Computed values

Formula, Space group, Case, expt., Theory, Remark, Result
BiPFe2O6, "R3m, No. 160", ferromagnetically ordered, -, DFT (LDA), doubtful: it includes the strain energy of another functional's geometry, enthalpy of formation -1.49 eV atom⁻¹
Co4GeSi, P-6m2, -, -, DFT (LDA), -, DOS within ~0.2 eV of EF 1.017 states/eV per atom
Ti3SnSe8, -, sheet, -, WC, -, work function φ 5.37 eV
FeCoB, "Ima2, No. 46", +1.5% (001) biaxial strain, -, DFT-PBEsol, -, a-axis lattice constant 4.211 Å; b-axis lattice constant 5.050 Å; lattice parameter c 4.908 Å; ρ 7.991 g/cm^3; avg. NN distance rNN 2.114 Å; shortest Fe nearest-neighbour distance 2.130 Å
Ti2HgC2, "P4mm, No. 99", uniaxial strain ε = -1.5% along [110], -, DFT-PBE, -, DOS within ~0.2 eV of EF 0.270 states/eV per atom; strain energy per atom 2.668 meV atom⁻¹; uniaxial stress (tension positive) -3.371 GPa
SnZn2PSb, "P4mm, No. 99", -, -, DFT-PBE, -, DOS within ~0.2 eV of EF 0.330 states/eV per atom
CaLiBi, P4/nmm, -, -, DFT-PBEsol, -, harmonic average of the effective mass of holes over crystal directions 0.163 m₀; G_Hill 24.91 GPa; VRH-averaged elastic modulus E 60.24 GPa; elastic constant C11 77.65 GPa; elastic constant C12 12.71 GPa
α-Sr2VO4, -, -, volume 13.22 Å³/atom (diffraction), PET-OMat-S (machine-learned potential), -, cell volume per atom 13.9 Å³ per atom
NbS2Cl2, "C2/m, No. 12", -3.6% axial strain along [001] at fixed cross-section, -, DFT-PBE, -, harmonic average of the effective mass of holes over crystal directions 1.968 m₀
TiNbN2, P4/mmm, +1% uniaxial strain along [001], -, DFT-PBEsol, -, DOS within ~0.2 eV of EF 0.436 states/eV per atom; average Fermi velocity 8.350 10⁵ m/s; strain energy per atom 1.830 meV atom⁻¹; uniaxial stress (tension positive) 6.553 GPa
Ta3VS10, "Pm, No. 6", -, -, revPBE, -, DOS within ~0.4 eV of EF 0.420 states/eV per atom
SnSiO4, "F222, No. 22", -3% (001) biaxial strain, -, DFT-PBE, -, strain energy per atom 6.884 meV atom⁻¹; avg. in-plane stress (+ = tension) -1.955 GPa